First-principles data

formula & symmetry & experiment & method & result \\
\hline
δ-YH2 & - & a = 5.201 Å (295 K, X-ray diffraction) & revPBE+D3 & cell parameter a 5.132 Å \\
CaV2O6 & C2/m & a = 10.063, b = 3.674, c = 7.04 Å (powder, synchrotron X-ray diffraction, on the paper's own axes) & vdW-DF2 & cell parameter a 10.284 Å; b-axis length 3.701 Å; cell length c 7.294 Å; angle β between lattice vectors a and c 103.56 ° \\
NbNi3 & Pmmn, orthorhombic & a = 4.25, b = 5.11, c = 4.54 Å (diffraction, on the paper's own axes) & optB86b-vdW & cell parameter a 4.226 Å; b-axis length 5.079 Å; cell length c 4.523 Å \\
GdMnO3 & Pnma & a = 5.318, b = 5.866, c = 7.431 Å (orthorhombic distorted perovskite (Pbnm), single crystal, Pbnm setting, on the paper's own axes) & DFT-r2SCAN & cell parameter a 5.832 Å; b-axis length 7.454 Å; cell length c 5.331 Å \\